Calculated properties

Crystal	Symmetry	Case	Method	Remark	Result	experiment
ZrO$_2$	Pca2$_1$, No. 29	-	PET-OMAD-S (machine-learned potential)	-	volume 11.2 Å³ per atom	volume 11.28 Å³/atom (diffraction)
Sc2InY3N6	P-3m1	-	GGA-PBEsol	-	Debye characteristic temperature from elastic data 626.5 K	-
Cs$_3$F$_2$Cl	P$\bar{3}$m1, No. 164	-	WC	-	bulk modulus K 22 GPa	-
PtS	P42/mmc	-1.6% biaxial strain in the (110) plane	PET-OMat-S (machine-learned potential)	-	E(ε) − E(0) 3.875 meV atom⁻¹; average in-plane stress (σ$_{xx}$ + σ$_{yy}$)/2 (tensile > 0) -2.125 GPa	-
NbNiCo$_4$	F$\bar{4}$3m, No. 216	cell parameters taken from NbRhCo$_4$	WC	-	density of electronic states g(E) within roughly 0.2 eV on either side of the Fermi level 1.761 states/eV per atom; spin polarisation in the vicinity of the Fermi level -67.49 %; largest on-site spin moment 1.084 μB	-
Ni$_8$Li$_3$Cu	P$\bar{3}$m1, No. 164	-	PET-OMat-S (machine-learned potential)	-	isotropic shear modulus μ (Hill approximation) 59.11 GPa; isotropic Young's modulus in the Voigt–Reuss–Hill (VRH) scheme 153.2 GPa; single-crystal elastic constant C11 257.0 GPa; single-crystal elastic constant C12 88.39 GPa; single-crystal elastic constant C13 52.33 GPa; single-crystal elastic constant C33 233.3 GPa	-
HfAu$_2$Ga	P4/mmm, No. 123	-	GGA-PBEsol	without LO-TO splitting	maximum zone-center phonon frequency (no LO-TO splitting) 145 cm-1	-
CaAgGaTe$_3$	Cm, No. 8	-	PET-MAD-S 1.6 (machine-learned potential)	doubtful: the cell is unstable against strain in DFT	isotropic shear modulus μ (Hill approximation) 5.04 GPa; isotropic Young's modulus in the Voigt–Reuss–Hill (VRH) scheme 14.44 GPa; Poisson's ratio ν$_H$ in the Hill approximation 0.432; isotropic aggregate V$_P$ 2.974 km s⁻¹; polycrystalline transverse sound velocity 1.026 km s⁻¹; Debye characteristic temperature from elastic data 106.5 K	-
LaScSb	P4/nmm	-	GGA-PBEsol	-	density of electronic states g(E) within roughly 0.4 eV on either side of the Fermi level 1.270 states/eV per atom; maximum zone-centre phonon frequency ω$_{max}$ of the modelled cell 235.0 cm-1	-
Al$_4$GaP$_3$Se$_3$	Pmm2, No. 25	-	MACE-MPA-0 (machine-learned potential)	-	polycrystalline transverse sound velocity 3.057 km s⁻¹; Debye characteristic temperature from elastic data 356.4 K	-
L12 TiAl3	Pm-3m	-0.5% uniaxial strain along [110]	HSE12s	without LO-TO splitting	maximum zone-center phonon frequency (no LO-TO splitting) 361 cm-1	-
CdZn$_3$O$_4$	R3m, No. 160	-0.8% (11$\bar{2}$0) biaxial strain	r²SCAN	-	E(ε) − E(0) 0.980 meV atom⁻¹; average in-plane stress (σ$_{xx}$ + σ$_{yy}$)/2 (tensile > 0) -1.515 GPa	-